Task: estimate the SCAN+rVV10 result for AlVO4 (F-43m).
Answer: volume 20.9 Å³/atom

Task: estimate the MACE-MPA-0+D3(BJ) (machine-learned potential) result for rhombohedral PtKRbH$_2$ (R3m, rhombohedral).
Answer: volume 25.3 Å³/atom

Task: estimate the GGA-PBEsol result for cubic ordered BaZn$_{0.5}$Cd$_{0.5}$ (Fm$\bar{3}$m, cubic).
Answer: volume 34.1 Å³/atom

Q: What does N12 give for face-centered cubic gold (+3% biaxial strain in the (111) plane)?
A: The volume is 17.8 Å³/atom.
Experiment gives unstrained Au (Fm-3m) a volume of 16.96 Å³/atom (diffraction).

Q: What does GGA-PBEsol give for tetragonal AlRh$_2$Nb (P4/mmm, tetragonal)?
A: The volume is 14.3 Å³/atom.

Task: estimate the DFT-LDA result for trigonal ZnCd$_5$S$_5$Se (P3m1, trigonal).
Answer: volume 23.7 Å³/atom

Q: What does HSEsol give for famatinite Cu$_3$SbS$_4$ (I$\bar{4}$2m, tetragonal)?
A: The volume is 19.0 Å³/atom.
When Cu3SbS4 (I-42m) is measured, the volume is 19.49 Å³/atom (diffraction).

Task: estimate the PET-OMat-S (machine-learned potential) result for tetragonal NbZrSb (I4/mmm, tetragonal).
Answer: volume 21.4 Å³/atom

Task: estimate the GGA-PBEsol result for triclinic HgPb$_2$SeTe$_2$ (P1, triclinic).
Answer: volume 31.0 Å³/atom

Task: estimate the MACE-MPA-0 (machine-learned potential) result for Rb5AgO2Te (P4/mmm).
Answer: volume 34.8 Å³/atom

Task: estimate the BEEF-vdW result for orthorhombic ordered Ta$_{0.5}$Nb$_{1.5}$Ni (Fmm2, orthorhombic).
Answer: volume 15.8 Å³/atom

Q: What does MACE-MPA-0 (machine-learned potential) give for trigonal Sc$_2$La$_4$O$_9$ (P$\bar{3}$m1, trigonal)?
A: The volume is 14.8 Å³/atom.